Calculated properties

Al8 Co1 Pt3 Ru4 (I4/mmm, tetragonal) by r²SCAN => volume 13 Å3/atom
NaPbSeF (P4/nmm) by GGA-PBEsol => volume 21 Å3/atom
Hg2 Mg1 Se6 Zn3 (Pmm2, orthorhombic), P = 2 GPa by GGA-PBEsol => volume 24 Å3/atom
Cu2 Pt6 Zn1 (Fmmm, orthorhombic) by r²SCAN+rVV10 => volume 14 Å3/atom
Ag3 Ga2 In1 Se6 (C2/m, monoclinic), +3% strain applied along the [100] axis by PET-MAD-S 1.6 (machine-learned potential) => volume 21 Å3/atom
In2 Ni1 O6 Sn1 (R3, rhombohedral) by GGA-PBEsol => volume 12 Å3/atom
Ge3 S2 Te4 (P3m1, trigonal), P = 4 GPa by vdW-DF3-opt2 => volume 23 Å3/atom
Ru1 W2 (P3̄m1, trigonal) by r²SCAN => volume 15 Å3/atom
Au3Mg (I4/mmm) by HSE06 => volume 17 Å3/atom; vs expt.: Au3Mg (Cmcm): volume 16.92 Å³/atom (diffraction)
Zr2Ti2Ag (Cmmm) by PET-OMat-S (machine-learned potential) => volume 20 Å3/atom
WRhCoCu (F-43m) by MACE-MPA-0 (machine-learned potential) => volume 13 Å3/atom
C3 Ge13 (R3m, rhombohedral) by PET-MAD-S 1.6 (machine-learned potential) => volume 18 Å3/atom
TaMnCo2 (P4/mmm), spins up-up-down by GGA-PBEsol => volume 12 Å3/atom
C4 Hf5 O1 (Immm, orthorhombic) by HISS => volume 12 Å3/atom
LaSb (F-43m) by GGA-PBEsol => volume 46 Å3/atom; vs expt.: LaSb (Fm-3m): volume 34.35 Å³/atom (diffraction)
ordered Ta₀.₅Nb₀.₅Al₃ (Cmmm, orthorhombic) by r²SCAN => volume 16 Å3/atom
Au1 La1 (Pm3̄m, cubic) by PET-OMat-S (machine-learned potential) => volume 27 Å3/atom
Y2Ru2O7 (Fd-3m), -1% biaxial strain in the (001) plane by r²SCAN => volume 12 Å3/atom
Mo3 Nb2 (R3̄m, rhombohedral) by LDA => volume 16 Å3/atom
Pt2 Rh1 Ru5 (P3m1, trigonal), +2.25% strain applied along the [112̄0] axis by GGA-PBEsol => volume 14 Å3/atom
Ba2 H2 Se1 (I4/mmm, tetragonal) by r²SCAN => volume 24 Å3/atom
Cu11 Rh1 (C2/m, monoclinic) by PET-OMat-S (machine-learned potential) => volume 12 Å3/atom
ordered In₀.₅Ga₀.₅S₀.₇₅Se₀.₂₅ (R3m, rhombohedral) by rev-vdW-DF2 => volume 25 Å3/atom
GeO₂ (germanium dioxide) (Pbca, orthorhombic) by r²SCAN => volume 10 Å3/atom; vs expt.: GeO2 (P42/mnm): volume 9.21 Å³/atom (diffraction)